DFT results

At the optB88-vdW level, CuTa in Cmcm, orthorhombic shows a computed band gap of 0.00 eV.
According to OFR2, HfO$_2$Sc$_2$ in Immm, orthorhombic has a computed band gap of 0.00 eV.
At the r²SCAN level, RhIr7 in Fm-3m shows a computed band gap of 0.00 eV.
According to HSE12s, CuIn$_3$La$_4$ in Pmm2, orthorhombic has a computed band gap of 0.00 eV.
At the r²SCAN level, W2SSe3 in P3m1 shows a computed band gap of 1.07 eV.
At the HSE06 level, N$_2$Nb$_2$RuTi in Imm2, orthorhombic (in the unit cell of TiMo$_2$RuN$_2$) shows a computed band gap of 0.00 eV.
At the HISS level, Cr$_2$NbTa$_3$ in P4/mmm, tetragonal (in the unit cell of Ta$_3$NbMo$_2$) shows a computed band gap of 0.00 eV.
According to HSE06, AlB$_2$GaInN$_5$ in Cm, monoclinic (-2.4% equibiaxial strain in (001)) has a computed band gap of 3.21 eV.
According to LDA, ScNi2P2 in I4/mmm has a computed band gap of 0.00 eV.
According to r²SCAN, InGa3PBi3 in Pmm2 has a computed band gap of 0.00 eV.
At the TM level, CoHfNiSi$_3$ in R3m, rhombohedral (+1% equibiaxial strain in (0001)) shows a computed band gap of 0.00 eV.
At the TASK level, OsRuFe2P8 in C2/m (-1% uniaxial strain along [001]) shows a computed band gap of 0.54 eV.
According to revTPSS, AgCl$_6$Cs$_2$Rh in Fm$\bar{3}$m, cubic (in the unit cell of Cs$_2$KRhCl$_6$) has a computed band gap of 0.75 eV.
At the HSE06 level, BeO$_2$Zn in I$\bar{4}$2d, tetragonal (+0.5% equibiaxial strain in (100)) shows a computed band gap of 4.57 eV.
According to GW (G0W0 from PBE), AsCa$_4$P$_{11}$ in P1, triclinic (-2% equibiaxial strain in (100)) has a computed band gap of 1.76 eV.
According to Hartree-Fock, SiSn in Imm2, orthorhombic has a computed band gap of 5.01 eV.
At the HSE06 level, CrB-type vanadium monoboride (+2.4% equibiaxial strain in (100)) shows a computed band gap of 0.00 eV. In the lab, unstrained VB (Cmcm) shows a band gap of 0 eV (metallic, no gap).
At the r²SCAN level, Ta$_2$V in P$\bar{3}$m1, trigonal shows a computed band gap of 0.00 eV.
At the r2SCAN+rVV10 level, As$_2$B$_2$In$_3$P$_3$ in Imm2, orthorhombic shows a computed band gap of 0.23 eV.
At the HSEsol level, β-divanadium pentoxide in P2$_1$/m, monoclinic (+2.4% strain along [100], no Poisson relaxation) shows a computed band gap of 2.85 eV. Experimentally, unstrained V2O5 (orthorhombic alpha-V2O5, Pmmn) has an optical gap of 2.47 eV (powder, UV-Vis absorption).
According to LDA (VWN), AsPRh$_2$Ti$_2$ in P$\bar{4}$m2, tetragonal has a computed band gap of 0.77 eV.
At the rVV10 level, C$_3$GePb$_3$Sn in Pmm2, orthorhombic shows a computed band gap of 0.00 eV.
According to HSE06, Cd$_2$Fe$_3$Si in R$\bar{3}$m, rhombohedral has a computed band gap of 0.00 eV.
At the PBEsol level, Al$_4$Nb$_2$Y in I4/mmm, tetragonal shows a computed band gap of 0.00 eV.
At the RS-DDH level, BiTeI in C2/m shows a computed band gap of 1.52 eV. Experiment gives BiTeI (trigonal polar layered, P3m1) a band gap of 0.36 eV (optical spectroscopy).
According to HSE06, zinc-blende GaSb in F-43m (at 1.5 GPa) has a computed band gap of 1.02 eV. Experiment gives GaSb (zincblende, F-43m) at ambient pressure a band gap of 0.73 eV (300 K).
At the r2SCAN0 level, Al$_5$As$_3$Sb$_2$ in Imm2, orthorhombic (+3% biaxial strain in (001), no Poisson relaxation) shows a computed band gap of 2.39 eV.
According to r2SCAN+SOC, As$_3$Ga$_3$InN in Amm2, orthorhombic has a computed band gap of 0.00 eV.
According to HSE06, rhombohedral Mo2SSeTe2 in R3m has a computed band gap of 0.78 eV.
At the r²SCAN level, PbSnSSe in R3m (+1.6% biaxial strain in the (0001) plane) shows a computed band gap of 0.00 eV.
At the HSE06 level, LaPdAs in F-43m (on the lattice of LaPdSb) shows a computed band gap of 0.84 eV.
At the PBEsol level, Co$_2$Ni$_3$PtSc$_6$ in I4mm, tetragonal shows a computed band gap of 0.00 eV.